Computed values

[DFT (r2SCAN)] tetragonal MgLa4Al [P4/mmm]: orientationally averaged unscreened plasma frequency = 3.525 eV, ab-plane unscreened plasma frequency = 4.054 eV, Drude plasma energy ħω_p along the c axis = 2.098 eV, direction-averaged resistivity scaling figure of merit (ρ0λ) = 14.74 10⁻¹⁶ Ω m², ρλ perpendicular to the c-axis = 11.46 10⁻¹⁶ Ω m², bulk resistivity × MFP, c direction = 34.57 10⁻¹⁶ Ω m²
[DFT (r2SCAN)] hexagonal BaLaCu4 [P6/mmm]: orientationally averaged unscreened plasma frequency = 4.012 eV, ab-plane unscreened plasma frequency = 4.577 eV, Drude plasma energy ħω_p along the c axis = 2.526 eV, direction-averaged resistivity scaling figure of merit (ρ0λ) = 16.44 10⁻¹⁶ Ω m², ρλ perpendicular to the c-axis = 13.43 10⁻¹⁶ Ω m², bulk resistivity × MFP, c direction = 29.85 10⁻¹⁶ Ω m²
[DFT (r2SCAN)] cubic RuCu3 [Pm-3m]: orientationally averaged unscreened plasma frequency = 4.597 eV, direction-averaged resistivity scaling figure of merit (ρ0λ) = 9.279 10⁻¹⁶ Ω m²
[DFT (r2SCAN)] TiWB [Cmcm] (remark: doubtful): orientationally averaged unscreened plasma frequency = 4.673 eV
[DFT-PBEsol] cubic InCuSb [F-43m], same cell size and shape as AgCuSb: orientationally averaged unscreened plasma frequency = 7.969 eV, direction-averaged resistivity scaling figure of merit (ρ0λ) = 9.294 10⁻¹⁶ Ω m²
[DFT-PBEsol] tetragonal ordered Ba0.5Sr0.5GaSn [P4mm]: orientationally averaged unscreened plasma frequency = 3.708 eV, ab-plane unscreened plasma frequency = 4.326 eV, Drude plasma energy ħω_p along the c axis = 1.957 eV, direction-averaged resistivity scaling figure of merit (ρ0λ) = 21.41 10⁻¹⁶ Ω m², ρλ perpendicular to the c-axis = 16.90 10⁻¹⁶ Ω m², bulk resistivity × MFP, c direction = 46.01 10⁻¹⁶ Ω m²
[DFT-PBEsol] tetragonal Y2Zn [I4/mcm]: orientationally averaged unscreened plasma frequency = 2.692 eV, ab-plane unscreened plasma frequency = 2.362 eV, Drude plasma energy ħω_p along the c axis = 3.254 eV, direction-averaged resistivity scaling figure of merit (ρ0λ) = 14.17 10⁻¹⁶ Ω m², ρλ perpendicular to the c-axis = 17.96 10⁻¹⁶ Ω m², bulk resistivity × MFP, c direction = 9.958 10⁻¹⁶ Ω m²
[DFT-PBEsol] orthorhombic NbVN2 [Imm2], +2.4% axial strain along [001] at fixed cross-section (remark: doubtful): orientationally averaged unscreened plasma frequency = 1.649 eV
[DFT (r2SCAN)] orthorhombic Ti3MoN2 [Imm2]: orientationally averaged unscreened plasma frequency = 2.955 eV, direction-averaged resistivity scaling figure of merit (ρ0λ) = 15.51 10⁻¹⁶ Ω m²
[DFT (r2SCAN)] tetragonal BaYAu2 [P4/mmm], same cell size and shape as BaCaAu2: orientationally averaged unscreened plasma frequency = 4.588 eV, ab-plane unscreened plasma frequency = 4.602 eV, Drude plasma energy ħω_p along the c axis = 4.562 eV, direction-averaged resistivity scaling figure of merit (ρ0λ) = 13.01 10⁻¹⁶ Ω m², ρλ perpendicular to the c-axis = 12.54 10⁻¹⁶ Ω m², bulk resistivity × MFP, c direction = 14.07 10⁻¹⁶ Ω m²
[DFT-PBEsol] cubic Ba3PtN [Pm-3m]: orientationally averaged unscreened plasma frequency = 3.185 eV, direction-averaged resistivity scaling figure of merit (ρ0λ) = 23.69 10⁻¹⁶ Ω m², polycrystalline Poisson's ratio ν (Hill average) = 0.317, polycrystalline P-wave velocity = 3.010 km s⁻¹, polycrystalline transverse sound velocity = 1.557 km s⁻¹, Debye temperature (elastic) = 167.8 K
[DFT (r2SCAN)] tetragonal VTiSi [I4/mmm] (remark: doubtful): orientationally averaged unscreened plasma frequency = 3.700 eV, Drude plasma energy ħω_p along the c axis = 2.647 eV
[DFT (r2SCAN)] cubic Al3Si [Pm-3m], same cell size and shape as Al3Ge: orientationally averaged unscreened plasma frequency = 11.99 eV, direction-averaged resistivity scaling figure of merit (ρ0λ) = 5.244 10⁻¹⁶ Ω m²
[DFT-PBEsol] rhombohedral MgSn2 [R32]: orientationally averaged unscreened plasma frequency = 7.823 eV, ab-plane unscreened plasma frequency = 8.358 eV, direction-averaged resistivity scaling figure of merit (ρ0λ) = 8.968 10⁻¹⁶ Ω m², ρλ perpendicular to the c-axis = 8.246 10⁻¹⁶ Ω m², bulk resistivity × MFP, c direction = 10.87 10⁻¹⁶ Ω m²
[DFT (r2SCAN)] tetragonal RuNiAgAl2 [I4mm], +1.5% (001) biaxial strain: orientationally averaged unscreened plasma frequency = 4.894 eV, ab-plane unscreened plasma frequency = 5.104 eV, Drude plasma energy ħω_p along the c axis = 4.443 eV, direction-averaged resistivity scaling figure of merit (ρ0λ) = 12.64 10⁻¹⁶ Ω m², ρλ perpendicular to the c-axis = 11.35 10⁻¹⁶ Ω m², bulk resistivity × MFP, c direction = 16.37 10⁻¹⁶ Ω m²
[DFT-PBEsol] rhombohedral Zr2V3Al [R-3m] (remark: doubtful): orientationally averaged unscreened plasma frequency = 3.928 eV, Drude plasma energy ħω_p along the c axis = 3.846 eV, bulk resistivity × MFP, c direction = 8.748 10⁻¹⁶ Ω m²
[DFT (r2SCAN)] hexagonal ScTi [P-6m2], 3:3 superlattice (remark: doubtful): orientationally averaged unscreened plasma frequency = 2.732 eV, ab-plane unscreened plasma frequency = 2.930 eV, Drude plasma energy ħω_p along the c axis = 2.286 eV, direction-averaged resistivity scaling figure of merit (ρ0λ) = 18.71 10⁻¹⁶ Ω m², ρλ perpendicular to the c-axis = 16.68 10⁻¹⁶ Ω m², bulk resistivity × MFP, c direction = 24.77 10⁻¹⁶ Ω m²
[DFT (r2SCAN)] tetragonal Ag2La3In [P4/mmm]: orientationally averaged unscreened plasma frequency = 3.569 eV, ab-plane unscreened plasma frequency = 3.665 eV, Drude plasma energy ħω_p along the c axis = 3.369 eV, direction-averaged resistivity scaling figure of merit (ρ0λ) = 18.70 10⁻¹⁶ Ω m², ρλ perpendicular to the c-axis = 17.76 10⁻¹⁶ Ω m², bulk resistivity × MFP, c direction = 20.91 10⁻¹⁶ Ω m²
[DFT-PBEsol] SrAuSn3 [I4mm]: orientationally averaged unscreened plasma frequency = 4.743 eV, ab-plane unscreened plasma frequency = 5.585 eV, direction-averaged resistivity scaling figure of merit (ρ0λ) = 20.87 10⁻¹⁶ Ω m², ρλ perpendicular to the c-axis = 15.54 10⁻¹⁶ Ω m², bulk resistivity × MFP, c direction = 66.37 10⁻¹⁶ Ω m²
[DFT (r2SCAN)] tetragonal AgPtPd2 [P4/mmm]: orientationally averaged unscreened plasma frequency = 6.475 eV, ab-plane unscreened plasma frequency = 6.158 eV, Drude plasma energy ħω_p along the c axis = 7.065 eV, direction-averaged resistivity scaling figure of merit (ρ0λ) = 7.139 10⁻¹⁶ Ω m², ρλ perpendicular to the c-axis = 7.860 10⁻¹⁶ Ω m², bulk resistivity × MFP, c direction = 6.033 10⁻¹⁶ Ω m²
[DFT-PBEsol] CoInSn4 [P4/mmm]: orientationally averaged unscreened plasma frequency = 4.817 eV, ab-plane unscreened plasma frequency = 4.888 eV, Drude plasma energy ħω_p along the c axis = 4.674 eV, direction-averaged resistivity scaling figure of merit (ρ0λ) = 13.20 10⁻¹⁶ Ω m², ρλ perpendicular to the c-axis = 13.59 10⁻¹⁶ Ω m², bulk resistivity × MFP, c direction = 12.50 10⁻¹⁶ Ω m²
[DFT-PBEsol] hexagonal LaSiAl [P6_3/mmc], same cell size and shape as LaGaAl: orientationally averaged unscreened plasma frequency = 2.307 eV, ab-plane unscreened plasma frequency = 2.512 eV, direction-averaged resistivity scaling figure of merit (ρ0λ) = 43.36 10⁻¹⁶ Ω m², ρλ perpendicular to the c-axis = 37.74 10⁻¹⁶ Ω m², bulk resistivity × MFP, c direction = 61.80 10⁻¹⁶ Ω m² [measured: unstrained LaSiAl (I41md): plasma energy = 1.49 eV (single crystal, 295 K, infrared reflectivity)]
[DFT-PBEsol] tetragonal Al3N2As [I-4m2] (remark: doubtful): orientationally averaged unscreened plasma frequency = 2.006 eV, ab-plane unscreened plasma frequency = 2.326 eV, direction-averaged resistivity scaling figure of merit (ρ0λ) = 52.05 10⁻¹⁶ Ω m², ρλ perpendicular to the c-axis = 39.28 10⁻¹⁶ Ω m²
[DFT-PBEsol] cubic ScNi4Ga [F-43m]: orientationally averaged unscreened plasma frequency = 3.421 eV, direction-averaged resistivity scaling figure of merit (ρ0λ) = 11.79 10⁻¹⁶ Ω m², polycrystalline Poisson's ratio ν (Hill average) = 0.334, polycrystalline P-wave velocity = 5.769 km s⁻¹, polycrystalline transverse sound velocity = 2.878 km s⁻¹, Debye temperature (elastic) = 415.2 K